Simulation summary

[LDA] B1-structure Al₀.₇₅Sc₀.₂₅N with O at an anion-site fraction of 12.5% and charge-compensating cation vacancies at a cation-site fraction of 4.17%, zero stress, one Al₃₄Sc₁₂N₄₂O₆ special quasirandom structure (SQS) (remark: not checked against measurements): a-axis lattice constant = 4.132 Å
[r²SCAN+rVV10] SrTiO₃ crystallized in a perovskite lattice, film orientation: (001), biaxial strain: -1%, SG: I4cm, axes: pseudocubic, a ≤ b (remark: not checked against measurements): a-axis lattice constant = 3.858 Å, b-axis length = 3.858 Å, unit-cell dimension c = 3.940 Å, volume per f.u. = 58.66 Å^3, average cation–anion–cation bond angle between linked octahedra = 172.3 deg
[r2SCAN] L12 CuAu₃: cell parameter a = 4.0097 Å; vs observed: a = 3.965 Å (diffraction)
[r2SCAN] ZrO₂ (Pca2₁) doped with Ce at 6.25% of the cation sublattice, (001) thin film under -2% biaxial strain, one quasirandom Zr₃₀Ce₂O₆₄ supercell (remark: not checked against measurements): a-axis lattice constant = 5.199 Å, b-axis lattice constant = 4.997 Å, cell length c = 5.194 Å
[LDA] wurtzite-type AlN with zinc substituted on 8.33% and titanium on 8.33% of the cation sites, (0001) thin film under -1% biaxial strain, one quasirandom Al₄₀Zn₄Ti₄N₄₈ supercell (remark: not checked against measurements): a-axis lattice constant = 3.088 Å, cell length c = 4.989 Å
[r2SCAN] HfO₂, polar orthorhombic phase (Pca21), (011) epitaxial film, in-plane biaxial strain +2% (remark: not checked against measurements): a-axis lattice constant = 5.352 Å, b-axis lattice constant = 5.037 Å, cell length c = 5.080 Å
[PBEsol] (Be, O)-codoped zb-AlN (Be on 4.17% of cation sites, O on 4.17% of anion sites), zero stress, one Al₄₆Be₂N₄₆O₂ special quasirandom structure (SQS) (remark: not checked against measurements): a-axis lattice constant = 4.363 Å
[r²SCAN+rVV10] periodic (001) heterostructure of rutile-structured TiO₂ and SnO₂, sublayers of 2 and 1 cation planes, stress-free P21/c structure, axes as in undistorted rutile, ordered a ≤ b (remark: not checked against measurements; the rutile cell can't hold a distortion that may lower it): a-axis lattice constant = 4.642 Å, b-axis length = 4.643 Å, unit-cell dimension c = 3.037 Å, volume per f.u. = 32.73 Å^3, maximum angular distortion of the unit cell from 90° = 0.1 deg